Si2GeO6 [C2]
functional: PBE
formation energy: -2.4 eV/atom

FePtNi2 [P2/m]
functional: SevenNet-0 (machine-learned potential)
lowest optical phonon at the zone centre (negative if imaginary): 56.66 cm⁻¹

Ag3Cd [P63/mmc]
functional: PBEsol
lattice constant a: 5.801 Å
lattice constant c: 4.753 Å
density: 10.45 g/cm³
mean distance to the nearest neighbour: 2.883 Å
shortest distance from Cd to its first shell of neighbours: 2.901 Å
longest distance from Cd to its first shell of neighbours: 2.916 Å

Ba2MnHgS4 [P4/mmm], spin-polarized, FM
functional: HSE03
largest spin moment on one atom: 4.196 μB

antifluorite lithia, biaxial ε∥ = +1%, (111) plane
functional: rigid-ion Morse (force field)
energy relative to the unstrained cell: 1.178 meV/atom
mean in-plane stress, positive in tension: 2.262 GPa

zinc blende indium(III) phosphide [F-43m], biaxially strained by +1% in the (001) plane, cell otherwise fixed
functional: PBE
calculated smallest direct gap: 0.294 eV
measured: unstrained InP (zinc-blende, F-43m): band gap 1.29 eV

CdZnO2 [P-4m2], -0.75% uniaxial strain along [100]
functional: PBE
lattice constant c: 4.993 Å
density: 6.025 g/cm³
mean distance to the nearest neighbour: 2.064 Å
shortest distance from Cd to its first shell of neighbours: 2.216 Å
longest distance from Cd to its first shell of neighbours: 2.216 Å
mean transverse strain: 0.280 %

Zr3Hf2O10 [C2/m]
functional: PBEsol
calculated band gap: 3.4 eV

L10 IrMn [P4/mmm]
functional: SCAN
density of states within about 0.4 eV of the Fermi level: 1.044 states/eV per atom
largest spin moment on one atom: 3.151 μB

NbW [Cmmm]
functional: PBE
density of states within about 0.2 eV of the Fermi level: 0.645 states/eV per atom
energy relative to the Cmme structure: -11.13 meV/atom

SnGe3Si2N8 [Pm], [001]–[010] shear strain: +2.25%
functional: PBEsol
energy relative to the unstrained cell: 1.294 meV/atom
shear stress: 1.491 GPa

Al6As2PSb3 [P31m]
functional: SevenNet-l3i5 (machine-learned potential)
formation energy: -0.3 eV/atom

yuanjiangite (AuSn)
functional: r2SCAN
lattice constant a: 4.358 Å
lattice constant c: 5.599 Å
density: 11.39 g/cm³
mean distance to the nearest neighbour: 2.839 Å
measured: a = 4.328, c = 5.523 Å (hexagonal), density 11.6 g/cm³ (NiAs type)

Pb2TiSnO6 [Amm2]
functional: PBE
mean electron effective mass: 0.42 m_e

W2Mn3Si [P63/mmc], -3.6% uniaxial strain along [0001], other dimensions held
functional: PBEsol
mean distance to the nearest neighbour: 2.419 Å
shortest distance from Si to its first shell of neighbours: 2.322 Å
longest distance from Si to its first shell of neighbours: 2.322 Å

TaSi4Ge5 [I-4m2]
functional: SevenNet-0 (machine-learned potential)
volume: 22 Å³/atom

Li7VO6 [R3]
functional: PBE+U
lattice constant a: 5.507 Å
lattice constant c: 14.15 Å

3C-gallium(III) phosphide
functional: PBEsol
volume: 21 Å³/atom
measured: volume 20.24 Å³/atom (diffraction)

In3AlNSb3 [Pmm2], biaxial ε∥ = -0.5%, (001) plane
functional: PBE+D3(BJ)
density of states within about 0.2 eV of the Fermi level: 0.219 states/eV per atom
energy relative to the unstrained cell: 0.404 meV/atom
mean in-plane stress, positive in tension: -0.314 GPa

Ba4PbTi5O15 [P4/mmm], biaxial ε∥ = +1.5%, (001) plane
functional: PBE
energy relative to the unstrained cell: 5.147 meV/atom
mean in-plane stress, positive in tension: 4.302 GPa

Hf3TiN4 [I4/mmm]
functional: optB88-vdW
density of states within about 0.2 eV of the Fermi level: 0.359 states/eV per atom

MgZn3S4 [P3m1], biaxial ε∥ = +0.75%, (0001) plane
functional: PET-OMat-S (machine-learned potential)
remark: without LO-TO splitting
highest zone-center phonon frequency: 376 cm-1

Sn6O [P-31m], external pressure of 2 GPa
functional: PBE
density of states within about 0.2 eV of the Fermi level: 0.542 states/eV per atom

ZrAg5Sn2 [Pmm2], biaxial ε∥ = -1%, (100) plane
functional: LDA
volume: 18 Å³/atom

altaite (lead(II) telluride)
functional: PBEsol
remark: doubtful
calculated band gap: 0.6 eV
measured: band gap 0.19 eV (rock salt, 4 K, earlier experiment)

PtNi3SiGe3 [Pm], -0.8% uniaxial strain along [001]
functional: PBE
volume: 14 Å³/atom

Na2CoSi2O6 [Fdd2]
functional: PBE+U
lattice constant a: 7.241 Å
lattice constant b: 21.71 Å
lattice constant c: 7.509 Å

HgZnSe2 [P3m1], P3m1 order with 38% unlike pairs
functional: PBEsol
energy relative to the P3m1 order with 25% unlike pairs: 0.402 meV/atom

Ca4P2O [I4/mmm], +1.5% biaxial strain in the (110) plane
functional: GLLB-SC
mean electron effective mass: 0.34 m_e

InGa2Al3N6 [P3m1], biaxial ε∥ = -2.4%, (11-20) plane
functional: MACE-MPA-0 (machine-learned potential)
energy relative to the unstrained cell: 13.84 meV/atom
mean in-plane stress, positive in tension: -7.782 GPa

Bi4Sn [I4/mmm]
functional: r2SCAN
remark: doubtful: it includes the strain energy of another functional's geometry
formation energy: 0.2 eV/atom

Be12Mn [I4/mmm]
functional: PET-OMat-S (machine-learned potential)
formation energy: -0.1 eV/atom